According to DFT-PBEsol, Mg2Zr2NiPdIn2 (P-4m2) has a DOS within ~0.2 eV of EF of 0.422 states/eV per atom.
According to DFT-PBEsol, PdCo2VN (P4/mmm) has a DOS within ~0.2 eV of EF of 1.145 states/eV per atom, a spin polarisation of the electronic states near the Fermi level of -26.99 % and a highest spin moment of any atom of 0.951 μ_B.
According to DFT-PBEsol, CdPt5 (Cmmm) has a DOS within ~0.2 eV of EF of 0.950 states/eV per atom.
According to DFT-r2SCAN, L12 GaFe3 (-1.5% uniaxial deformation along [111]) has a DOS within ~0.2 eV of EF of 0.387 states/eV per atom, a mean magnitude of the group velocity on the Fermi surface of 3.590 10⁵ m/s, a spin polarisation of the electronic states near the Fermi level of -43.22 %, a highest spin moment of any atom of 2.567 μ_B, an energy difference ΔE with respect to the unstrained lattice of 2.664 meV per atom and an axial stress under uniaxial loading (tensile positive) of -4.929 GPa. Experiment gives unstrained GaFe3 (Fm-3m) an ordered moment of 2.5 μB (for Fe).
According to DFT-HSE06, Ag3Ta2 (I4/mmm) has a DOS within ~0.2 eV of EF of 0.491 states/eV per atom.
According to DFT-PBEsol, AgY2Ge6 (Amm2) (remark: doubtful: the k-mesh, or the interpolation on it, may be too coarse) has a DOS within ~0.2 eV of EF of 0.267 states/eV per atom.
According to DFT-HSE06, Ta3SiC (Cmcm) has a DOS within ~0.2 eV of EF of 0.320 states/eV per atom.
According to DFT-PBEsol, Cu3Ni2Co2 (Imm2) has a DOS within ~0.2 eV of EF of 1.068 states/eV per atom, a spin polarisation of the electronic states near the Fermi level of -66.42 % and a highest spin moment of any atom of 1.666 μ_B.
At the DFT (LDA) level, Sc4GaC2Bi (P-6m2) (at the lattice parameters of Sc4GaC2Sb) shows a DOS within ~0.2 eV of EF of 0.372 states/eV per atom.
At the TPSS level, AlNiMoTa (F-43m) (-0.75% uniaxial deformation along [001]) shows a DOS within ~0.2 eV of EF of 0.467 states/eV per atom, a mean magnitude of the group velocity on the Fermi surface of 2.285 10⁵ m/s, an energy difference ΔE with respect to the unstrained lattice of 0.539 meV per atom and an axial stress under uniaxial loading (tensile positive) of -1.500 GPa.
According to TM, CrAu5 (Cmmm) has a DOS within ~0.2 eV of EF of 0.408 states/eV per atom, a spin polarisation of the electronic states near the Fermi level of 3.50 % and a highest spin moment of any atom of 3.701 μ_B.
At the DFT-HSE06 level, body-centered cubic aluminium (at 5 GPa) shows a DOS within ~0.2 eV of EF of 0.341 states/eV per atom and a mean magnitude of the group velocity on the Fermi surface of 18.47 10⁵ m/s.
According to PBEsol+SOC, NiCu3Al (I4mm) has a DOS within ~0.2 eV of EF of 0.438 states/eV per atom.
At the r2SCAN+D3(BJ) level, Zr3S3Se2Te (P3m1) (+0.8% biaxial strain in the (0001) plane) shows a DOS within ~0.2 eV of EF of 0.197 states/eV per atom, an energy difference ΔE with respect to the unstrained lattice of 1.050 meV per atom and an average in-plane normal stress (+ tensile, − compressive) of 1.000 GPa.
According to BEEF-vdW, Sc4AsTeSeS (P2/m) (at the lattice parameters of Sc4SbTeSeS) has a DOS within ~0.2 eV of EF of 0.560 states/eV per atom.
According to DFT (LDA), Co2Pd2Cu3 (Imm2) (+2% uniaxial strain along [100]) has a DOS within ~0.2 eV of EF of 1.094 states/eV per atom, a spin polarisation of the electronic states near the Fermi level of -71.36 % and a highest spin moment of any atom of 1.710 μ_B.
According to r2SCAN+rVV10, Hf3Zr3Ge2Si (P-62m) has a DOS within ~0.2 eV of EF of 0.441 states/eV per atom.
According to DFT-PBEsol, Ru3As (Pm-3n) (at the lattice parameters of Fe3As) has a DOS within ~0.2 eV of EF of 1.150 states/eV per atom.
At the TM level, SnGaIrCa (Cmc2_1) (at 2 GPa) shows a DOS within ~0.2 eV of EF of 0.474 states/eV per atom.
At the r2SCAN-L level, AlFe8 (I4/mmm) shows a DOS within ~0.2 eV of EF of 0.893 states/eV per atom, a spin polarisation of the electronic states near the Fermi level of -0.52 % and a highest spin moment of any atom of 2.252 μ_B.
According to SG4, SnCuNi2 (Fm-3m) (-2% isotropic strain within the (111) plane) has a DOS within ~0.2 eV of EF of 0.523 states/eV per atom, a mean magnitude of the group velocity on the Fermi surface of 6.294 10⁵ m/s, an energy difference ΔE with respect to the unstrained lattice of 11.29 meV per atom and an average in-plane normal stress (+ tensile, − compressive) of -7.096 GPa.
At the DFT-r2SCAN level, D022 Pt3V shows a DOS within ~0.2 eV of EF of 0.765 states/eV per atom, a mean magnitude of the group velocity on the Fermi surface of 3.948 10⁵ m/s, a spin polarisation of the electronic states near the Fermi level of 43.03 % and a highest spin moment of any atom of 1.295 μ_B. Measurements on Pt3V (phase not stated) find an ordered moment of 1 μB (for V, 1.7 K, atomically ordered).
According to DFT-HSE06, Sc5BiSe4 (Immm) (-0.5% biaxial strain in the (001) plane) has a DOS within ~0.2 eV of EF of 0.464 states/eV per atom.
According to DFT-PBEsol, FePtNi3 (Cmcm) (on the lattice of FeCoNi3) has a DOS within ~0.2 eV of EF of 0.958 states/eV per atom, a spin polarisation of the electronic states near the Fermi level of -40.77 % and a highest spin moment of any atom of 2.702 μ_B.
According to DFT-r2SCAN, Ti6Sc2N (Fm-3m) has a DOS within ~0.2 eV of EF of 1.195 states/eV per atom.
According to r2SCAN+SOC, Nb2GaC (niobium gallium carbide) (R-3m) has a DOS within ~0.2 eV of EF of 0.429 states/eV per atom and a mean magnitude of the group velocity on the Fermi surface of 5.003 10⁵ m/s.
According to DFT-PBEsol, Y3N2 (R-3m) has a DOS within ~0.2 eV of EF of 0.643 states/eV per atom.
According to r2SCAN+D3(BJ), Nb2PdSe6 (C2/m) (-1% isotropic strain within the (100) plane) has a DOS within ~0.2 eV of EF of 0.155 states/eV per atom, an energy difference ΔE with respect to the unstrained lattice of 1.586 meV per atom and an average in-plane normal stress (+ tensile, − compressive) of -1.175 GPa.
According to rev-vdW-DF2, rock-salt mercury monoxide (Fm-3m) has a DOS within ~0.2 eV of EF of 0.403 states/eV per atom, a mean magnitude of the group velocity on the Fermi surface of 3.042 10⁵ m/s, an arithmetic mean of the Voigt and Reuss shear moduli of 12.82 GPa, an E_Hill of 37.17 GPa, a Poisson's ratio (Voigt–Reuss–Hill average) of 0.450 and a polycrystalline longitudinal sound velocity of 3.391 km s⁻¹.
At the vdW-DF-C09 level, WSbBi (I4/mmm) (+0.8% uniaxial strain along [001]) shows a DOS within ~0.2 eV of EF of 0.447 states/eV per atom.
According to r2SCAN-L, Ru4Ag3 (R-3m) has a DOS within ~0.2 eV of EF of 0.976 states/eV per atom.
According to DFT-PBEsol, Ni3InSnS2 (R-3m) (-1.5% biaxial strain in the (0001) plane) has a DOS within ~0.2 eV of EF of 0.484 states/eV per atom, an energy difference ΔE with respect to the unstrained lattice of 3.653 meV per atom and an average in-plane normal stress (+ tensile, − compressive) of -2.641 GPa.